W6Fe6C [Fd-3m] by DFT (r2SCAN) -> volume 12.9 Å³/atom; vs experiment: volume = 12.56 Å³/atom (diffraction)
CoAl(BO3)2 [R-3] by HSEsol -> volume 7.7 Å³/atom
Fe2AlGe2 [P-4c2] by DFT (r2SCAN) -> volume 14.3 Å³/atom
Si3B4O12 [Fdd2] by r2SCAN+rVV10 -> volume 12.7 Å³/atom
Ga5P3Se3 [Pc] by r2SCAN+rVV10 -> volume 22.1 Å³/atom
SrZnAl3 [I4mm] by DFT (r2SCAN) -> volume 21.0 Å³/atom
ScHfAu2 [Fm-3m] by revTPSS -> volume 19.0 Å³/atom
K6NaGeVO8 [P-1] by hybrid DFT (HSE06) -> volume 17.8 Å³/atom
SrYZr2N4 [R-3m] by DFT (r2SCAN) -> volume 13.8 Å³/atom
In2TaW3O12 [Pn-3m] by r2SCAN+rVV10 -> volume 13.1 Å³/atom
(SF3)(BF4) [I23] by HSE06+D3 -> volume 26.6 Å³/atom; vs experiment: (SF3)(BF4) (Pnma): volume = 13.77 Å³/atom (diffraction)
Ni7O8 [Cmmm] by r2SCAN+U -> volume 9.5 Å³/atom